Computed values

RbLi2PS4 [I-42m, No. 121] was studied in HSEsol, where its calculated energy band gap equals 3.5 eV. Within HSE06, CsKAgSb [P21/m, No. 11] is found to have a calculated energy band gap of 1.5 eV. Within r2SCAN, BaMn(CO3)2 [R-3c] is found to have a calculated energy band gap of 3.3 eV. NaTl2VS4 [I-42m, No. 121] was studied in HSE06, where its calculated energy band gap equals 2.5 eV. MgNbI6 [F222, No. 22] was studied in r2SCAN+rVV10, where its calculated energy band gap equals 0.0 eV. K3AsS3 [P213] was studied in r2SCAN+rVV10, where its calculated energy band gap equals 2.9 eV. Within HSE06, TlAlCrF7 [Cmcm, No. 63] is found to have a calculated energy band gap of 5.0 eV. Li7Ge2O6F3 [Cmc21, No. 36] was studied in r2SCANh, where its calculated energy band gap equals 6.9 eV. TiSbI3Br4 [P63mc] was studied in HSE06, where its calculated energy band gap equals 2.4 eV. Within HSE06, NaCu3S2 [C2/m, No. 12] is found to have a calculated energy band gap of 1.4 eV. Within HSE06, NaCoTiO4 [P-6, No. 174] is found to have a calculated energy band gap of 3.4 eV. Within G0W0 with spin-orbit coupling, Cs2HfO3 [Cmcm, No. 63] is found to have a calculated energy band gap of 6.2 eV. Within r2SCAN, Ta2Os5IrB [P4/nmm] is found to have a calculated energy band gap of 0.0 eV. HfRhSn [F-43m, No. 216] was studied in r2SCAN, where its calculated energy band gap equals 0.0 eV. K6Sb7As7 [P3, No. 143] was studied in PBE, where its calculated energy band gap equals 1.3 eV. Within r2SCAN+U, Mn(PO4)F [P-1, No. 2] is found to have a calculated energy band gap of 0.8 eV. Within r2SCAN+U, Cs6FeMo2O10 [P-1] is found to have a calculated energy band gap of 1.9 eV. Within r2SCAN+U, Li3Mn2ReO6 [C2/m, No. 12] is found to have a calculated energy band gap of 0.0 eV. Within r2SCANh, Ag2TeS3 [Cc, No. 9] is found to have a calculated energy band gap of 2.3 eV. K3LiCr2O8 [P-3m1] was studied in HSE06, where its calculated energy band gap equals 4.4 eV. Within HSE06, WO3 [Ibam, No. 72] is found to have a calculated energy band gap of 2.4 eV. In the lab, WO3 (P21/c) shows a band gap of 2.8 eV (n-type). Ca3Ti2O7 [I4/mmm, No. 139] was studied in HSE06, where its calculated energy band gap equals 3.4 eV. Measurements on Ca3Ti2O7 (Cmc21) find a band gap of 3.94 eV (single crystal, 300 K, optical absorption). K2SnAs2S6 [P-3, No. 147] was studied in an optimally tuned hybrid with spin-orbit coupling, where its calculated energy band gap equals 2.3 eV. When K2SnAs2S6 (P-3) is measured, the band gap is 1.89 eV (powder, diffuse reflectance). Within HSE06, Li5OCl3 [P4/mmm, No. 123] is found to have a calculated energy band gap of 6.7 eV.